Computed values

TaNbAsP (space group Imm2, #44), (010) surface, t_film = 6.8 Å by DFT-r2SCAN → E_vac − EF 4.81 eV
CoPdAs (space group Pnma, #62), (010) surface, t_film = 7.4 Å by DFT-PBEsol → E_vac − EF 4.74 eV
Ta₂NbC₃ (space group Immm, #71), (001) surface, t_film = 9.4 Å by DFT (LDA) → E_vac − EF 4.09 eV
NiTe (space group R3̄m, #166), ultrathin sheet, 1-layer slab by DFT (LDA) → E_vac − EF 4.78 eV
VSe₂ (space group P3̄m1, #164), ultrathin sheet, thickness of 3 layers by PBE+D3(BJ) → E_vac − EF 5.01 eV [experimental value: VSe2 (P-3m1): work function = 5 eV (film, 1 layer, 300 K, synchrotron photoemission)]
Li₅TlIn (space group R3m, #160), (112̄0) surface, t_film = 4.6 Å by DFT-r2SCAN → E_vac − EF 2.95 eV
Fe₂CoCu (space group Pmmm, #47), (110) surface, t_film = 6.2 Å by DFT-PBEsol → E_vac − EF 4.81 eV
ThPd2Si2 (space group I4/mmm), (100) surface, 4.2 Å film by DFT (LDA) → E_vac − EF 4.48 eV
PtGa, (110) film, about 10 Å thick, with Ge for the outermost Ga by DFT-PBE → E_vac − EF 4.82 eV
NiAl4 (space group I4/m), (001) surface, 5.8 Å film by DFT-PBE → E_vac − EF 4.44 eV
Mo (space group Im-3m), (001) surface, 6.3 Å film by WC → E_vac − EF 3.92 eV [experimental value: work function = 4.53 eV (bcc, single crystal, (001) face)]
RuAl, slab cut parallel to the (110) plane, thickness of about 11 Å, with substitution of the outermost Al by Si by DFT-PBE → E_vac − EF 4.76 eV
NiSi (space group Pmmn, #59), (010) surface, t_film = 11.4 Å by DFT (LDA) → E_vac − EF 5.16 eV [experimental value: NiSi (Pnma): work function = 4.84 eV]
Ni₃Sn₄ (space group C2/m, #12), (001) surface, t_film = 10.2 Å by DFT-PBE → E_vac − EF 4.26 eV
WTe₂ (space group Pmn2₁, #31), ultrathin sheet, 1-layer slab by DFT-r2SCAN → E_vac − EF 4.61 eV [experimental value: WTe2 (Pmn21): work function = 4.9 eV ((001) face, laser ARPES)]
PdIn2 (space group I4/mmm), (010) surface, 7.3 Å film by DFT-r2SCAN → E_vac − EF 4.43 eV
TaNbC, slab cut parallel to the (112̄0) plane, thickness ≈ 9 Å by DFT-PBEsol → E_vac − EF 3.56 eV
Ca₂Au₂Pb (space group P4/mbm, #127), (100) surface, t_film = 3.9 Å by PBE+D3 → E_vac − EF 3.34 eV
FeO (space group P4₂/mmc, #131), (101) surface, t_film = 4.8 Å by revPBE (remark: not the ground state) → E_vac − EF 4.62 eV [experimental value: FeO (NaCl type, Fm-3m): work function = 3.85 eV]
LuAu₂In (space group Fm3̄m, #225), (110) surface, t_film = 7.4 Å by DFT-PBEsol → E_vac − EF 3.94 eV
ZrSnSe4 (space group P2/m), sheet, 2 layers by vdW-DF-cx → E_vac − EF 5.96 eV
ZrSiC2 (space group Pmc21), (010) surface, 12.5 Å film by DFT-PBEsol (remark: doubtful) → E_vac − EF 3.53 eV
PtAl (space group P4/mmm, #123), (110) surface, t_film = 18.1 Å by revPBE → E_vac − EF 4.65 eV
trigonal Te (space group P3₁21, #152), (0001) surface, t_film = 9.9 Å by DFT-r2SCAN → E_vac − EF 4.66 eV [experimental value: Te (P3121): work function = 4.7 eV (polycrystal, preferred literature value)]